Computed values

At the HSE06 level, tetragonal BeMgSe2 (I-42d) shows a mean atomic volume of 21.2 Å³/atom.
At the MACE-MPA-0 (machine-learned potential) level, monoclinic Pd2La8Se2S3O (C2/m) shows a mean atomic volume of 25.8 Å³/atom.
According to MACE-MPA-0 (machine-learned potential), Ni3Al3Ga (R-3m) has a mean atomic volume of 13.5 Å³/atom.
At the SevenNet-0 (machine-learned potential) level, triclinic Sn2Cu2Sr (P-1) shows a mean atomic volume of 22.7 Å³/atom.
According to PBEsol, tetragonal Au2Cs3Br (P4/mmm) has a mean atomic volume of 37.1 Å³/atom.
According to PBEsol, AlInS2 (Pmn21) has a mean atomic volume of 21.6 Å³/atom.
According to GFN1-xTB (tight binding), monoclinic InAlGa8As2P8 (C2) has a mean atomic volume of 22.8 Å³/atom.
At the BEEF-vdW level, tetragonal Au4Ta (I4/m) shows a mean atomic volume of 18.1 Å³/atom.
At the HSE06 level, cubic Sr4Ba4Si3Ge (P-43m) shows a mean atomic volume of 40.3 Å³/atom.
At the r2SCAN level, trigonal Al2NdGe2 (P-3m1) shows a mean atomic volume of 21.8 Å³/atom. As measured, Al2NdGe2 (P-3m1) has a volume of 21.57 Å³/atom (diffraction).
At the PBEsol level, monoclinic Ag3NaRa2Si2S8 (P2) shows a mean atomic volume of 23.2 Å³/atom.
At the PET-OMAD-S (machine-learned potential) level, rhombohedral AgZn2MgCu14Ca6 (R3m) shows a mean atomic volume of 16.4 Å³/atom.